First-principles data

We ran PBE+D3(BJ) on Ge9Si (R3m) (+2.25% shear strain between [1-100] and [0001]) and found that its calculated Eg is 0.2 eV.
We ran HSE03 on SrPbTi2O6 (P4mm) and found that its calculated Eg is 2.5 eV. As measured, Pb0.5Sr0.5TiO3 (alloy) has an optical gap of 3.55 eV (film).
We ran B3LYP on galena (PbS) (Fm-3m) and found that its calculated Eg is 1.6 eV. Experiment gives PbS (Fm-3m) a band gap of 0.42 eV (300 K).
When AlGa3N4 (Cm) is calculated with HSE06@PBE, the calculated Eg is 3.9 eV. When Al0.25Ga0.75N (alloy, amorphous) is measured, the optical gap is 4.1 eV (film, from transmission cutoff near 300 nm, UV-visible transmission).
When Li4GeCO6 (C2) (at 16 GPa) is calculated with HSE06, the calculated Eg is 6.5 eV.
We ran PBE on Hf3TiO8 (Amm2) and found that its calculated Eg is 2.7 eV.
We ran PBE on ZrTiO4 (Cmmm) (-1% biaxial strain in the (001) plane) and found that its calculated Eg is 2.1 eV. In the lab, unstrained ZrTiO4 (alloy, Pbcn) shows a band gap of 3.65 eV (diffuse reflectance at room temperature).
When RbPbI2Br (Pmmm) (at 6 GPa) is calculated with PBEsol, the calculated Eg is 0.7 eV.
We ran PBEsol on Bi2TaNbO8 (Pm) (-3% uniaxial strain along [100]) and found that its calculated Eg is 2.0 eV.
We ran PBEsol0 on SiGe (Cm) (at 0.5 GPa) and found that its calculated Eg is 1.6 eV. As measured, Si0.5Ge0.5 (alloy, amorphous) has an optical gap of 1.45 eV (film, hydrogenated a-Si,Ge:H, about 50 at.% Ge, glow discharge, Tauc plot).
When H2TeO4 (P212121) (on the lattice of H2SeO4) is calculated with r²SCAN+D3(BJ), the calculated Eg is 2.3 eV.
When an atomically thin sheet of MgCdCl4 is calculated with r²SCAN, the calculated Eg is 4.9 eV.
We ran HSE06 on OsS2 (Pa-3) (on the lattice of FeS2) and found that its calculated Eg is 0.8 eV. Experiment gives unstrained OsS2 (Pa-3) an optical gap of 2.0 eV (298 K).
When Hg2BiBr (R3m) is calculated with PBE+D3(BJ), the calculated Eg is 0.0 eV.
When 2H-GaSb is calculated with PBE0, the calculated Eg is 1.4 eV. Experimentally, GaSb (P63mc) has a band gap of 0.84 eV (nanostructure, monochromated valence EELS onset).
When Pb2Ti2P3Cl3 (P-6m2) (at 1 GPa) is calculated with PBE, the calculated Eg is 0.0 eV.
We ran vdW-DF-cx on Ge3C (P-4m2) and found that its calculated Eg is 0.0 eV.
We ran BLYP on W2Nb2Si3Ge (Pmm2) (remark: doubtful: it relaxed to a cell whose proportions differ from the given one's by over 8%) and found that its calculated Eg is 0.0 eV.
We ran HSEsol on In4PAs2Sb (R3m) and found that its calculated Eg is 0.0 eV.
When Hg4Zn4S7Se (P3m1) is calculated with PBE, the calculated Eg is 0.2 eV.
We ran LDA (VWN) on SrAl2HfO6 (P4/mmm) and found that its calculated Eg is 2.1 eV.
We ran rev-vdW-DF2 on In3Ga2P3As2 (Imm2) and found that its calculated Eg is 0.2 eV.
When an atomically thin sheet of GaSe is calculated with PBEsol, the calculated Eg is 2.1 eV.
We ran GW (G₀W₀@LDA) on WMoSe4 (P-6m2) and found that its calculated Eg is 1.3 eV. Experiment gives Mo0.5W0.5Se2 (monolayer, P63/mmc) an optical gap of 1.57 eV (monolayer, 300 K, photoluminescence).